Calculated properties

compound  space group  case  functional  remark  result  experiment
Al1 As1 Ga1 P1  Pm  -  LDA  -  enthalpy of formation -0.5 eV/atom  -
Co1 Ir1 Ni2 Si4 Ti4  Pm  -  r²SCAN  -  calculated E_g 0.0 eV  -
aluminum tantalate (AlTaO4)  Pbcn  (010) surface plane, 11.3 Å thin film  PBE  doubtful: it includes the strain energy of another functional's geometry  specific surface energy 1.1 J m⁻²  -
Br1 Cl1 Hf2 N2  R3m  freestanding sheet, 1-layer  PBE+D3(BJ)  -  cleaving energy 0.3 J m⁻²  -
Bi1 S1 Sb1 Te2  R3m  freestanding sheet, number of layers: 2  r2SCAN+D3(BJ)  doubtful  EA 5.4 eV  -
Nb1 Ta3  Fm-3m  neutral V_Ta defect (next to 4 Nb and 4 Ta), in the tantalum-rich limit, using a cell of 32 atoms  PBEsol  -  energy of formation 2.8 eV  -
zincblende tantalum carbide (110)  -  5.1 Å thin film  PBEsol  doubtful  electronic DOS in a window of about ±0.2 eV centered on the Fermi energy 0.268 states/eV per atom  -
Cd5 S4 Se1 (100)  Imm2  8.3 Å thin film  Stillinger-Weber (force field)  -  specific surface energy 0.9 J m⁻²  -
wurtzite cadmium telluride (10-10)  P63mc  12.1 Å thin film  r2SCAN+rVV10  -  ionization potential 5.6 eV  CdTe (F-43m): ionisation energy 5.9 eV (photoemission threshold)
1T-hafnium disulfide  -  freestanding sheet, 1-layer  optB86b-vdW  -  EA 5.3 eV  -
Pb1 Si7  R3m  -  PBEsol  -  lattice constant a 3.944 Å; unit-cell parameter c 39.13 Å; crystal density 3.817 g/cm3; average nearest-neighbour interatomic distance 2.380 Å; minimum nearest-neighbour distance 2.331 Å  -
CdZnS2  R3m  (11-20) surface, 5.9 Å film  PBEsol  -  specific surface energy 0.5 J m⁻²  -
Th1 Y3  Pm-3m  -  PBEsol  -  enthalpy of formation 0.0 eV/atom  -
Co1 Fe1 O4  P2/m  freestanding sheet, 1-layer  PBE+D3(BJ)  -  enthalpy of formation -0.9 eV/atom  -
Mo1 Nb2 Si8 Ti1  C222  Ge_Si defect (next to 1 Mo, 3 Nb, 9 Si and 1 Ti), site fraction 1/16  PBEsol  -  energy of substitution 0.5 eV  -
Al3 As2 Sb1  Imm2  neutral As_Al defect (next to 2 As and 2 Sb), 30-atom supercell, referenced to the pure elements  PBEsol  -  energy of formation 1.7 eV  -
ScInN2  P3m1  (11-20) surface, 8.9 Å film  r²SCAN  -  ionization potential 4.7 eV  -
TiO2(B)  C2/m  (001) surface, 12.5 Å film  PBE  -  calculated E_g 2.5 eV  TiO2 (TiO2 (B), C2/m): band gap 3.0 eV (n-type)
Sb1 Se4 V1  P2/m  freestanding sheet, 1-layer  PBE+D3(BJ)  -  electron work function 5.3 eV  -
Re1 S1 Te1 (001)  F-43m  5.0 Å thin film  PBEsol  -  specific surface energy 0.7 J m⁻²  -
Ge2 In1 O7 Sc1  C2  -  PBE  -  mean atomic volume 13 Å3/atom  -
Co1 Cr1 Ir1 Pb1  F-43m  -  PET-OMat-S (machine-learned potential)  -  VRH shear modulus G 48.52 GPa; E_VRH 131.2 GPa; elastic stiffness constant C11 182.9 GPa; elastic stiffness constant C12 130.9 GPa; elastic stiffness constant C44 73.54 GPa; Poisson's ratio ν_H in the Hill approximation 0.352  -
hexagonal La2O3  P-3m1  neutral La vacancy, 30-atom cell  PBEsol  -  calculated largest energy gap near the Fermi level 3.913 eV; calculated HOMO-LUMO gap 0.000 eV  undoped La2O3 (hexagonal, P-3m1): band gap 5.8 eV
Mn1 Pt1 S4  -  freestanding sheet  PBE  -  magnetic moment per atom 0.5 Bohr magnetons per atom  -
La2Ir2I  P63/mmc  neutral La-on-Ir antisite, 30-atom cell  optB88-vdW  doubtful: the average over energy may be far from the value at the Fermi level itself, and can even change the other way  electronic DOS in a window of about ±0.4 eV centered on the Fermi energy 0.714 states/eV per atom  -
Al1 As1 Ga2 P2 (010)  Imm2  3.9 Å thin film  PET-OMat-S (machine-learned potential)  -  specific surface energy 0.6 J m⁻²  -
wurtzite indium antimonide  -  -  MACE-MPA-0 (machine-learned potential)  -  mean atomic volume 36 Å3/atom  InSb (F-43m): volume 34.12 Å³/atom (diffraction)
Bi1 Sb1 Se1 Te2  P2/m  -  r2SCAN+D3(BJ)  -  mean atomic volume 32 Å3/atom  -
Sb2 Sn1 Te4  R-3m  freestanding sheet, 1-layer  rVV10  -  EA 4.4 eV  -
MgSnO2  P21/m  (010) surface, 7.0 Å film  LDA  -  EA 3.2 eV  -
Al1 Ga2 In1 O8 Zn2  Cm  -  MACE-MPA-0+D3(BJ) (machine-learned potential)  -  compression modulus 172 GPa  -
B2 N1 P1  Cm  -  LDA  -  crystal density 3.279 g/cm3; average nearest-neighbour interatomic distance 1.681 Å; lattice constant a 10.56 Å; unit cell dimension b 2.855 Å; unit-cell parameter c 5.001 Å; lattice angle β of the conventional cell 116.6 °  -